r2SCAN run on PbSr3O4 (Pm-3m, No. 221) finished: calculated band gap = 1.85 eV
GW (G0W0 from HSE06) run on Li9(CN2)4(N3) (I-4) finished: calculated band gap = 6.98 eV
HSE06 run on PdCuRbSe5 (P21/m, No. 11) finished: calculated band gap = 1.77 eV
HSE06 run on InYSe2Br2 (Pmm2, No. 25) finished: calculated band gap = 1.66 eV
HSE06 run on NaCl-type rubidium hydride finished: calculated band gap = 3.91 eV [expt.: optical gap = 4.91 eV (at an unstated temperature, by optical transmission)]
HSE06 run on HgRbBr3 (P4/mmm, No. 123) finished: calculated band gap = 1.77 eV
HSE06 run on NaHClF (Ima2, No. 46) finished: calculated band gap = 6.20 eV
HSE06 run on AuRbS (Pmma, No. 51) finished: calculated band gap = 2.26 eV
r2SCAN run on Pb3Ni3Sc2Lu (Amm2, No. 38) finished: calculated band gap = 0.00 eV
HSE06 run on rubidium tetrafluoroaluminate (Pmmn, No. 59) finished: calculated band gap = 9.58 eV
PBE run on Ge5B2O7Te6 (C2, No. 5) finished: calculated band gap = 1.41 eV
HSE06 run on AlRb6Sb3 (P21/m, No. 11) finished: calculated band gap = 0.93 eV
r²SCAN+U+rVV10 run on nickel(II) orthosilicate spinel finished: calculated band gap = 3.69 eV
HSE06 run on Pb3Bi2Te2Se4 (R-3m) finished: calculated band gap = 0.74 eV
HSEsol run on AuCsTe (Pnma, No. 62) finished: calculated band gap = 2.35 eV
DD-r²SCANH run on beryllium carbonate (P42/mbc, No. 135) finished: calculated band gap = 10.74 eV
PBE run on SrCuAs2 (P4/nmm) finished: calculated band gap = 0.00 eV
r2SCAN run on TiSiS (P4/nmm) finished: calculated band gap = 0.00 eV
PBE run on Be2H2S3O12 (C2, No. 5) finished: calculated band gap = 6.38 eV
HSE06 run on Sb2AsS2 (C2/m, No. 12) finished: calculated band gap = 0.68 eV
PBE run on In2CaAs2 (R-3m, No. 166) finished: calculated band gap = 0.00 eV
HSE06 run on Ca3H4Te (P4/mmm) finished: calculated band gap = 1.19 eV
r2SCAN run on Eu4IrPt3 (Pmm2) finished: calculated band gap = 0.00 eV
r2SCAN run on SrLaTiMoO6 (Pc) finished: calculated band gap = 0.95 eV